Simulation summary

According to DFT (LDA), Li2RhGa (F-43m) (biaxially strained by +2.4% in the (001) plane) (remark: without LO-TO splitting) has a highest optical phonon frequency at Γ of 444 1/cm.

Experiment gives InAs (F-43m) a highest zone-centre phonon of 217 cm⁻¹ (at room temperature, by Raman scattering). At the DFT-PBEsol level, rock-salt InAs (Fm-3m) (remark: without LO-TO splitting) shows a highest optical phonon frequency at Γ of 124 1/cm.

According to rVV10, PdS2Br6 (P-1) (remark: without LO-TO splitting) has a highest optical phonon frequency at Γ of 353 1/cm.

According to MACE-MPA-0 (machine-learned potential), MgCo2Pb (P4/mmm) (remark: without LO-TO splitting) has a highest optical phonon frequency at Γ of 266 1/cm.

At the SevenNet-l3i5 (machine-learned potential) level, ScBiSe3 (P-1) (remark: without LO-TO splitting) shows a highest optical phonon frequency at Γ of 240 1/cm.

At the PET-OMAD-S (machine-learned potential) level, ordered Ca0.5Ba0.5InCl3 (R3) (remark: without LO-TO splitting) shows a highest optical phonon frequency at Γ of 229 1/cm.

According to PET-OMat-S (machine-learned potential), ordered TiVSi2As1.5P0.5 (I4mm) (remark: without LO-TO splitting) has a highest optical phonon frequency at Γ of 475 1/cm.

According to DFT-PBEsol, Li2PbCrO4 (I-42m) (remark: without LO-TO splitting) has a highest optical phonon frequency at Γ of 694 1/cm.

At the PET-OMat-S (machine-learned potential) level, Zn2SbMn3O8 (R-3m) (remark: not the ground state; without LO-TO splitting) shows a highest optical phonon frequency at Γ of 592 1/cm.

At the rVV10 level, C6H4F4Cl2N2 (P-1) (remark: without LO-TO splitting) shows a highest optical phonon frequency at Γ of 3103 1/cm.

According to PET-MAD-S 1.6 (machine-learned potential), Hf2TiN (Cmmm) (remark: without LO-TO splitting) has a highest optical phonon frequency at Γ of 637 1/cm.

At the SevenNet-0 (machine-learned potential) level, MgPbSe2 (P4/mmm) (remark: without LO-TO splitting) shows a highest optical phonon frequency at Γ of 132 1/cm.

At the DFT-PBEsol level, Mg4Co8Al3Si (Pm-3m) (remark: without LO-TO splitting) shows a highest optical phonon frequency at Γ of 403 1/cm.

According to DFT-PBEsol, Y2S2Te (I4/mmm) (remark: without LO-TO splitting) has a highest optical phonon frequency at Γ of 339 1/cm.

According to DFT (LDA), Sr5Ag (P4/mmm) (remark: without LO-TO splitting) has a highest optical phonon frequency at Γ of 132 1/cm.

According to DFT (LDA), ScBiO4 (Cmmm) (remark: without LO-TO splitting) has a highest optical phonon frequency at Γ of 689 1/cm.